Al3MoVSi (Pc)
functional: PBEsol
magnetic moment: 0.00 μB per atom

AlPt6Co3Nb20 (Pm)
functional: r2SCAN
ρ_calc: 10.81 g/cm^3
energy above the lowest-energy combination of other phases: 36 meV per atom
cohesive energy Ec: 6.42 eV/atom
density of states at the Fermi level: 0.78 per eV per atom

ThBeSiO5 (P2_1/c)
functional: r2SCAN
formation energy: -3.43 eV/atom

LuSBr (Pmmn)
functional: HSE06
formation energy: -2.19 eV/atom

Sr3NaSiS3(001) (P-1)
functional: r2SCAN
remark: may be polar
γ_surf: 0.58 J/m2

Ta7Ni3O20 (C2/m)
functional: r2SCAN
formation energy: -2.68 eV/atom

Sn3RuBa2 (P-62m)
functional: r2SCAN
formation energy: -0.41 eV/atom

Th4Ge3Bi(100) (Pm-3m)
functional: r2SCAN
r2SCAN molecular adsorption energy of NH3: -1.04 eV

Cu5LiNa4O6F2 (P2_1/m)
functional: r2SCAN
computed E_gap: 0.00 eV

Cu2MgGeSe4 (Pmn21)
functional: r2SCAN
ρ_calc: 4.95 g/cm^3
energy above the lowest-energy combination of other phases: 20 meV per atom
cohesive energy Ec: 3.51 eV/atom

GaKSe2(001) (C2/c)
functional: r2SCAN+rVV10
γ_surf: 0.31 J/m2

SnAlInZnN4 (Pc)
functional: r2SCAN+rVV10
formation energy: -0.53 eV/atom

InCuIr2Hf3Sb2 (Imm2), neutral copper vacancy, μ_Cu at the Cu-rich limit
functional: r2SCAN
defect formation energy: 1.89 eV

Zr3Sc4RbN8 (P2/m)
functional: r2SCAN
elongation of the equilibrium morphology: 1.13
flatness of the minimum-surface-energy crystal shape: 5.17
percentage area of the main crystallographic form in the equilibrium habit: 72 %
Wulff-averaged surface energy: 0.58 J/m2
formation energy of a 5 nm nanoparticle: -1.807 eV/atom
sphericity (Wulff construction): 0.56

Bi3Ba2SbO12 (P-31m)
functional: r2SCAN+rVV10
volume: 16.9 Å³ per atom

Nb4CN2 (I4/mmm)
functional: PBEsol
volume: 11.9 Å³ per atom

Be3CdS4 (P2_1)
functional: r2SCAN+rVV10
ρ_calc: 3.37 g/cm^3
energy above the lowest-energy combination of other phases: 33 meV per atom
cohesive energy Ec: 4.25 eV/atom

TlCuZn12S14 (P1)
functional: r2SCANh
computed E_gap: 1.80 eV

TiHfCa2O6 (P2_1/c)
functional: r2SCAN+U
ρ_calc: 5.59 g/cm^3
energy above the lowest-energy combination of other phases: 14 meV per atom

NaLi2In3Rh4F24 (R-3)
functional: r2SCAN
ρ_calc: 4.87 g/cm^3
energy above the lowest-energy combination of other phases: 39 meV per atom
cohesive energy Ec: 3.96 eV/atom

anorpiment (As2S3) (P-1)
functional: r2SCAN+rVV10
remark: no self-trapped carrier was found
self-trapping energy for holes: 0.00 eV

CrOF (P-3)
functional: r2SCAN+U+rVV10
bulk modulus K: 68 GPa

SiO2 (Im-3m)
functional: r2SCAN
volume: 20.1 Å³ per atom
experiment: SiO2 (P3221): volume 12.55 Å³/atom (diffraction)

Mg38GeO40 (P1)
functional: HSE06
computed E_gap: 6.08 eV